Simulation summary

Zr5SiN8 (F-43m) / PET-OMat-S (machine-learned potential) / V/N: 12.9 Å3/atom
gray tin (elemental tin) / GFN1-xTB (tight binding) / V/N: 34.4 Å3/atom; vs experimental value: volume 34.19 Å³/atom (diffraction)
Ru3Mo3P2 (Pm), at 6 GPa / DFT-LDA / V/N: 13.5 Å3/atom
Mg5Zn2O7 (C2/m), +1.5% biaxial strain in the (100) plane / DFT (PBE) / V/N: 10.0 Å3/atom
strontium dioxide (I4/mmm) / WC / V/N: 13.8 Å3/atom; vs experimental value: volume 13.76 Å³/atom (diffraction)
cubic caesium lead bromide (Pm-3m) / DFT (PBE) / V/N: 43.6 Å3/atom; vs experimental value: volume 40.45 Å³/atom (diffraction)
GaYN2 (P4/mmm) / DFT (PBEsol) / V/N: 12.4 Å3/atom
Sn3TiHfS5Se5 (P3m1) / PBE+D3(BJ) / V/N: 22.9 Å3/atom